Simulation summary

Calculations on TlBiW2O6 in Pmm2 with r²SCAN yield a density of states N(E) averaged over approximately E_F ± 0.2 eV of 0.265 states/eV per atom.
Calculations on SnSi6C3 in Cm, #8 (under 3 GPa pressure) with GGA-PBE yield a density of states N(E) averaged over approximately E_F ± 0.2 eV of 0.208 states/eV per atom.
With revPBE, we obtain for WMo2 in Fmmm (+2.4% shear strain between [100] and [001]) a density of states N(E) averaged over approximately E_F ± 0.2 eV of 0.582 states/eV per atom, an average Fermi velocity of 6.996 10⁵ m/s, a strain-induced change in total energy of 3.441 meV/atom and a τ_shear of 2.825 GPa.
Calculations on BaCd2Sb2 in P-3m1, #164 with SCAN (remark: doubtful) yield a density of states N(E) averaged over approximately E_F ± 0.2 eV of 0.040 states/eV per atom.
Calculations on CoNiCu2 in P3m1, #156 with LDA yield a density of states N(E) averaged over approximately E_F ± 0.2 eV of 0.696 states/eV per atom, a spin polarization around the Fermi energy of -34.71 % and a largest on-site spin moment of 1.542 μB.
With WC, we obtain for Mn4HgPb in P-6m2, #187 (biaxially strained by +2.4% in the (10-10) plane, cell otherwise fixed) a density of states N(E) averaged over approximately E_F ± 0.2 eV of 0.903 states/eV per atom, a spin polarization around the Fermi energy of 14.61 % and a largest on-site spin moment of 3.517 μB.
Calculations on TiTaSe2Te2 in Pm with GGA-PBE yield a density of states N(E) averaged over approximately E_F ± 0.2 eV of 0.542 states/eV per atom.
Calculations on SnSi2Ge3 in P3m1 with GGA-PBEsol yield a density of states N(E) averaged over approximately E_F ± 0.2 eV of 0.061 states/eV per atom.
Calculations on VSSe in P3m1, #156 (+1.6% equibiaxial strain in (0001)) with LDA yield a density of states N(E) averaged over approximately E_F ± 0.2 eV of 0.837 states/eV per atom and a largest on-site spin moment of 0.019 μB.
Calculations on FeB-type TiSi in Pnma with optB88-vdW yield a density of states N(E) averaged over approximately E_F ± 0.2 eV of 0.320 states/eV per atom.
As measured, Mo (Im-3m) has a product of resistivity and mean free path of 6.2 10⁻¹⁶ Ω m² (film, 295 K, by Fuchs' model, Fuchs-Sondheimer fit of resistivity against thickness). As measured, Mo (Im-3m) at ambient pressure has a plasma energy of 5.78 eV (from infrared Drude fit, optical). Calculations on body-centered cubic Mo (under 6 GPa pressure) with LDA+SOC yield a density of states N(E) averaged over approximately E_F ± 0.2 eV of 0.633 states/eV per atom, an average Fermi velocity of 7.850 10⁵ m/s, a Drude plasma energy ħω_p averaged over directions of 8.663 eV and a mean ρ_0 × λ over crystal directions of 5.965 10⁻¹⁶ Ω m².
Calculations on a two-dimensional crystal of HfVSe2Te2 with GGA-PBE yield a density of states N(E) averaged over approximately E_F ± 0.2 eV of 0.514 states/eV per atom, a spin polarization around the Fermi energy of 69.88 % and a largest on-site spin moment of 1.398 μB.
With rSCAN, we obtain for ZnGePAs in P3m1, #156 a density of states N(E) averaged over approximately E_F ± 0.2 eV of 0.061 states/eV per atom.
Calculations on Ag in Fm-3m (at 2 GPa) with GGA-PBE yield a density of states N(E) averaged over approximately E_F ± 0.2 eV of 0.270 states/eV per atom and an average Fermi velocity of 14.04 10⁵ m/s.
With GGA-PBEsol, we obtain for rocksalt ZrC in Fm-3m, #225 (+0.8% equibiaxial strain in (110)) a density of states N(E) averaged over approximately E_F ± 0.2 eV of 0.154 states/eV per atom, an average Fermi velocity of 5.462 10⁵ m/s, a strain-induced change in total energy of 2.519 meV/atom and a mean in-plane stress σ_∥ (positive = tensile) of 4.019 GPa.
With LDA, we obtain for Zr2TiSe6 in P-3m1 a density of states N(E) averaged over approximately E_F ± 0.2 eV of 0.478 states/eV per atom.